DFT results

Crystal  Symmetry  System  Theory  Remark  Result  measured
PtGeAs  F$\bar{4}$3m  -  LDA  -  bulk modulus 144 GPa  -
MgAl$_{2}$O$_{4}$ (magnesium aluminate)  Imma  (010) plane strained biaxially by +1.2%  PBE0@PBE  -  calculated E$_{g}$ (direct) 6.906 eV  -
HfZrN$_{2}$  P4/nmm  shear strain of +1.2% between the [100] and [001] directions  PBEsol  -  ⟨d$_{NN}$⟩ 2.234 Å; shortest Zr–X distance (X in the first shell) 2.263 Å; maximum first-shell bond length around zirconium 2.301 Å  -
cubic strontium chloride  -  (001) plane strained biaxially by -2%  PBE  -  lowest zone-center optical phonon frequency (negative if imaginary) 135.9 cm^-1; mean clamped-ion dielectric constant 2.921; n$_{avg}$ (long-wavelength limit, mean over directions) 1.709; linear birefringence (e-ray index minus o-ray index) 0.006  unstrained SrCl2 (Fm-3m): refractive index 1.65 (at 589 nm); unstrained SrCl2 (fluorite, Fm-3m): electronic permittivity 2.7 (80 K)
PbCdSeTe  R3m  uniaxial strain ∥ [0001]: +1.6%  PBEsol  -  lowest zone-center optical phonon frequency (negative if imaginary) 56.60 cm^-1  -
VC  P-6m2  +2% biaxial strain in the (0001) plane, other dimensions held  LDA  doubtful  energy difference ΔE with respect to the unstrained lattice 14.23 meV per atom; average of the two in-plane principal stresses (tension taken as positive) 12.61 GPa  -
Cu3Au-type Nb$_{3}$Si  -  -  r²SCAN  -  density of states within about 0.2 eV of the Fermi energy 0.975 states/eV per atom  -
wolframite-type scandium tantalate  P2/c  (001) plane strained biaxially by -4.5%  PBEsol  -  lowest zone-center optical phonon frequency (negative if imaginary) 113.0 cm^-1  -
Sn$_{2}$GeSiO$_{8}$  Cmm2  -  MACE-MPA-0 (machine-learned potential)  -  E$_{f}$ -1.98 eV atom⁻¹  -
Pb$_{3}$CdSeTe$_{3}$  Amm2  shear strain of +3.6% between the [010] and [100] directions  GLLB-SC  -  calculated E$_{g}$ (direct) 1.000 eV  -
SiGe$_{5}$N$_{8}$  Pm  shear strain of +2.25% between the [010] and [001] directions  vdW-DF-cx  doubtful  directional harmonic mean hole mass ⟨1/m$_{h}$*⟩⁻¹ 8.551 m_e  -
WMn  Cmmm  +2.25% shear strain between [100] and [001]  vdW-DF-cx  -  magnetization M 0.62 μB/atom  -
CoRu3AgCd3  P4mm  -  PBE  -  E$_{f}$ 0.35 eV atom⁻¹  -
BiSbO4  P21/c  -4.5% biaxial strain in the (001) plane  PBEsol  -  m$_{e}$* 0.42 m_e  -
MgZnSe$_{2}$  P$\bar{4}$m2  (100) plane strained biaxially by +0.5%  PBE  -  directional harmonic mean hole mass ⟨1/m$_{h}$*⟩⁻¹ 0.352 m_e; energy difference ΔE with respect to the unstrained lattice 0.326 meV per atom; average of the two in-plane principal stresses (tension taken as positive) 0.465 GPa  -
GeSn$_{2}$N$_{4}$  P2$_{1}$/m  -  HSE06  -  calculated VBM–CBM gap 1.87 eV  -
Ru$_{5}$Pt$_{3}$  P$\bar{6}$m2  -  r²SCAN  -  volume 14.3 Å^3/atom  -
NiZnSn2  P-3m1  -  TPSS  -  calculated VBM–CBM gap 0.00 eV  -
TaW$_{7}$  P2/m  uniaxial strain ∥ [001]: -2.25%  PET-OMat-S (machine-learned potential)  -  energy difference ΔE with respect to the unstrained lattice 8.968 meV per atom; axial stress under uniaxial loading (tensile positive) -7.879 GPa  -
Na$_{2}$LiCo$_{3}$O$_{6}$  C2/m  -  PET-OMat-S (machine-learned potential)  -  volume 9.2 Å^3/atom  -
Sn$_{2}$GeSb  Cm  -  PBE+D3  -  density of states within about 0.2 eV of the Fermi energy 0.478 states/eV per atom; average v$_{F}$ 8.953 10⁵ m/s; G$_{VRH}$ 20.59 GPa; Hill-averaged Young's modulus 54.63 GPa; ν (Hill average) 0.327; polycrystalline longitudinal elastic wave velocity v$_{l}$ 3.432 km s⁻¹  -
Ti$_{2}$WNiSi$_{4}$  Pm  -  MACE-MPA-0 (machine-learned potential)  -  E$_{f}$ -0.46 eV atom⁻¹  -
CGeSi4  Imm2  +1.5% uniaxial strain along [100]  PBEsol  -  volume 16.8 Å^3/atom  -
Ca$_{2}$FeCoO$_{5}$  Cc  -  PBE+U  -  calculated E$_{g}$ sampled on the k-grid (possibly larger than the full-zone gap, set to 0 when less than 0.1 eV) 1.14 eV  -
Al2 Cd2 Ga1 In1 O8  Pm  -  PBE  -  volume 12.1 Å^3/atom  -
B2 PdMn  Pm-3m  -  MS2  not the ground state  volume 14.8 Å^3/atom  volume 15.63 Å³/atom (diffraction)
rock salt tin selenide  -  -  PBE  -  G$_{VRH}$ 29.22 GPa; Hill-averaged Young's modulus 73.04 GPa; elastic constant C$_{11}$ 123.5 GPa; elastic constant C$_{12}$ 11.24 GPa; elastic constant C$_{44}$ 18.26 GPa; ν (Hill average) 0.250  SnSe (α, Pnma): shear modulus 16 GPa, Young's modulus 39 GPa, Poisson's ratio 0.22
K$_{2}$AgSbBr$_{6}$  Fm$\bar{3}$m  P = 4 GPa  HSE06@PBE  -  calculated E$_{g}$ (direct) 2.649 eV  -
MgZnO$_{2}$  Pmc2$_{1}$  -  r²SCAN  -  E$_{f}$ -2.30 eV atom⁻¹  -
ScNbS$_{4}$  I$\bar{4}$m2  P = 3 GPa  PBE  -  calculated VBM–CBM gap 0.00 eV  -
SnGe$_{3}$  C2/m  -  GFN1-xTB (tight binding)  -  volume 26.1 Å^3/atom  -
Heusler TiCo$_{2}$Sn  -  -  r²SCAN  doubtful  density of states within about 0.2 eV of the Fermi energy 0.208 states/eV per atom  -